Calculated properties

Calculations on Ba2AsPS6 in R3 with rev-vdW-DF2 yield a volume per atom of 26.6 Å^3/atom.
With r²SCAN, we obtain for V₄FeW₃ in Im3̄m, No. 229 (+3.6% shear deformation between [110] and [001]) (remark: without LO-TO splitting) a highest Γ-point phonon frequency of 329 cm-1.
With r²SCAN, we obtain for ordered In₀.₂₅Al₀.₇₅As₀.₅Sb₀.₅ in R3m, No. 160 (remark: without LO-TO splitting) a highest Γ-point phonon frequency of 365 cm-1.
With HSE, we obtain for AgSnGaF₆ in P3, No. 143 ((0001) plane strained biaxially by -1.5%) a theoretical lowest direct bandgap of 5.245 eV.
Calculations on HfSc₂Au in P4/mmm, No. 123 with PET-OMat-S (machine-learned potential) yield a bulk modulus K of 82 GPa.
Calculations on BaCaAs2 in P-6m2 (-1% uniaxial strain along [1-100]) with r²SCAN yield an elastic strain energy of 0.594 meV/atom and a uniaxial normal stress (compression negative) of -0.599 GPa.
Calculations on zinc bromide in P3̄m1, No. 164 with r2SCAN+D3(BJ) yield a formation enthalpy of -1.15 eV atom⁻¹. In experiments on ZnBr2 (I41/acd), the formation enthalpy is -328.65 kJ/mol (298.15 K).
With HSE, we obtain for lanthanum copper oxysulfide in Cmme, No. 67 a volume per atom of 18.4 Å^3/atom. In experiments on LaCuOS (P4/nmm), the volume is 17.00 Å³/atom (diffraction).
With rVV10, we obtain for RhO₂F₆ in P1̄, No. 2 (P = 4 GPa) (remark: without LO-TO splitting) a highest Γ-point phonon frequency of 1592 cm-1.
With r2SCAN+SOC, we obtain for ZnGeSb in P3̄m1, No. 164 a volume per atom of 26.8 Å^3/atom.
Calculations on LaMg2Si2 in I4/mmm with r²SCAN yield a volume per atom of 21.6 Å^3/atom.
Calculations on MoIr₂Al in P4/mmm, No. 123 with SCAN yield a density of states within about 0.2 eV of the Fermi energy of 0.244 states/eV per atom and a mean carrier speed at the Fermi energy of 8.184 10⁵ m/s.
Calculations on Lu₂HfO₅ in C2/c, No. 15 (at the lattice parameters of Lu₂TiO₅) with GGA-PBEsol yield a lowest q = 0 optical phonon frequency ν_opt (minus sign if imaginary) of 58.01 cm-1.
With r²SCAN, we obtain for Na₄CuNCl₂ in Immm, No. 71 (remark: without LO-TO splitting) a highest Γ-point phonon frequency of 704 cm-1.
With GGA-PBEsol, we obtain for MnRh in Pmma, No. 51 (remark: not the ground state; doubtful) a density of states within about 0.2 eV of the Fermi energy of 0.972 states/eV per atom and a mean carrier speed at the Fermi energy of 3.463 10⁵ m/s.
With GGA-PBEsol, we obtain for AuInGe₂O₆ in R3, No. 146 a formation enthalpy of -1.13 eV atom⁻¹.
With r²SCAN, we obtain for CsNbI₆ in R3̄m, No. 166 a hole conductivity effective mass (directional harmonic mean) of 1.545 m_0.
Calculations on ordered Cs₀.₅Rb₀.₅LiSe in P4mm, No. 99 with GGA-PBEsol yield a bulk modulus K of 21 GPa.
Calculations on Y₆CN₂O₃ in C2/m, No. 12 with HSE yield a theoretical band gap of 0.00 eV.
With r2SCAN+D3(BJ), we obtain for Sc₂InAuO₆ in P1̄, No. 2 (remark: doubtful: it includes the strain energy of another functional's geometry) a mixing enthalpy with respect to P1̄ Sc₃AuO₆ and P1̄ In₃AuO₆ of 2.079 meV/atom.
With WC, we obtain for InAlBP3 in Cm (-1.2% uniaxial strain along [010]) an elastic strain energy of 1.244 meV/atom and a uniaxial normal stress (compression negative) of -1.712 GPa.
Calculations on inverse perovskite Ti₃InN ((001) plane strained biaxially by -2%) with PET-OMat-S (machine-learned potential) yield a volume per atom of 14.7 Å^3/atom.
Calculations on Cs₂MgPbSe₄ in I4̄2m, No. 121 (at the lattice parameters of Cs₂MgPbTe₄) with GGA-PBEsol (remark: without LO-TO splitting) yield a highest Γ-point phonon frequency of 236 cm-1.
With HSE, we obtain for SrRuIrSe₆ in P312, No. 149 a theoretical band gap of 0.00 eV.